Computed values

crystal; symmetry; case; measured; method; remark; result
eta-AuSn4; #68; -; "a = 6.547, b = 11.757, c = 6.496 Å (X-ray diffraction, on the paper's own axes); AuSn4 (η, PtSn4 type, Aea2): density 9.2 g/cm³"; r²SCAN; -; "unit-cell edge length a 6.490 angstrom; lattice parameter b 12.03 angstrom; c-axis length 6.533 angstrom; ρ_calc 8.747 g/cm^3; average nearest-neighbor distance ⟨dNN⟩ 2.891 angstrom; average bond length from Au to its 8 closest atoms 2.896 angstrom"
Sc2 Se3; #62; under biaxial strain of +4.5% in the (001) plane, other dimensions fixed; -; r²SCAN; -; "strain energy per atom 43.60 meV per atom; average in-plane stress (tensile positive) 6.287 GPa"
Mg1 S1; #194; keeping the MgSe lattice; unstrained Mg1 S1 (halite structure, Fm-3m): refractive index 2.27 (at 589 nm); HSE06+BSE; -; index of refraction n at a wavelength of 589 nm accounting for electron-hole attraction 2.623
Mo2 Pt1 Ti3; #123; 2 GPa; -; TM; -; computed E_gap 0.00 eV
Ag3 Ti1; #194; under biaxial strain of -2% in the (0001) plane; -; HSE03; -; computed E_gap 0.00 eV
BaSb2O4; R-3m; -; -; r²SCAN+D4; -; computed lowest direct band-gap energy E_dir 2.638 eV
P1 S2 Se2 Tl1; #5; -; -; PBEsol; doubtful; "average electronic part of the relative permittivity 9.512; average κL at 300 K 0.975 W m-1 K-1; directionally averaged lattice thermal conductivity at 300 K without isotope scattering 0.982 W m-1 K-1; directionally averaged long-wavelength refractive index 3.084"
SiSn; P-6m2; at 2 GPa; -; PET-OMAD-S (machine-learned potential); without LO-TO splitting; highest optical phonon frequency at Γ 442 cm-1
Pt2 S1 Se1; #115; -; -; r²SCAN; -; "GH 29.46 GPa; aggregate Young's modulus Y (VRH) 82.19 GPa; stiffness matrix element C11 189.7 GPa; stiffness matrix element C12 53.63 GPa; stiffness matrix element C13 117.4 GPa"
Cd1 Hg1 Mg2 Se5 Zn1; #8; -; -; HISS+SOC; -; computed E_gap 2.23 eV
Co1 Mn1 Zn4; #123; -; -; HSE06; "doubtful: the run may have ended in a false, metastable or unconverged electronic or spin state; without LO-TO splitting"; highest optical phonon frequency at Γ 205 cm-1
Co1 Fe1; #38; -; Co1 Fe1 (Pm-3m): volume 11.66 Å³/atom (diffraction); HSE06; doubtful: it relaxed to a cell whose proportions differ from the given one's by over 8%; volume 12.4 Å^3/atom
S1 Se1; #1; under biaxial strain of -1.5% in the (010) plane; -; PBEsol+D3+SOC; -; computed E_gap 1.59 eV
As2 Ba1 Hf1 Ru1; #119; keeping the BaTaRuAs2 lattice; -; r²SCAN; -; bulk resistivity × MFP, c direction 80.36 10⁻¹⁶ Ω m²
Ba1 Cd1 Sr2 Te4; #65; -; -; BLYP; -; volume 39.6 Å^3/atom
zinc-blende BP; F-43m; -1.6% uniaxial strain along [001]; BP (F-43m): smallest direct gap 4.25 eV (film, photo- and electroreflectance); HSE06; -; "computed lowest direct band-gap energy E_dir 4.168 eV; strain energy per atom 3.138 meV per atom; σ (uniaxial, tension positive) -5.403 GPa"
Ag1 Pd1 Sc2; #225; -; -; WC; -; "electronic DOS in a window of about ±0.2 eV centered on the Fermi energy 0.798 states/eV per atom; avg. Fermi velocity vF 4.758 10⁵ m/s"
Br1 Cl5 Cs2 Ru1; #107; -; -; MACE-MPA-0 (machine-learned potential); -; incompressibility 8 GPa
As1 Ca2 Rh3; #166; -; -; HSE06; -; "stiffness matrix element C33 221.6 GPa; stiffness matrix element C44 35.98 GPa; VRH Poisson's ratio 0.320; polycrystalline longitudinal sound velocity 5.149 km s⁻¹; polycrystalline shear wave velocity 2.651 km s⁻¹; elastic-constant Debye temperature TD 340.9 K"
MgBe2Zn2S5; R3m; -; -; DD-r²SCANH; -; computed lowest direct band-gap energy E_dir 4.799 eV
Ag1 Ca1 Cl1 S1; #166; -; -; rVV10; -; volume 23.4 Å^3/atom
Mg1 Mn1 Pt2; #47; 1.5 GPa; -; PBEsol; -; "electronic DOS in a window of about ±0.4 eV centered on the Fermi energy 0.396 states/eV per atom; Γ-point frequency of the computational cell's topmost phonon branch 315.6 cm-1; maximum local spin moment 3.840 Bohr magnetons"
Co1 La2 Ni1 Se6; #148; -; -; WC; -; computed E_gap 0.00 eV
Cd1 Hg1 S3 Se1 Zn2; #38; under biaxial strain of +1.5% in the (100) plane; -; r²SCAN; -; "strain energy per atom 3.649 meV per atom; average in-plane stress (tensile positive) 1.668 GPa"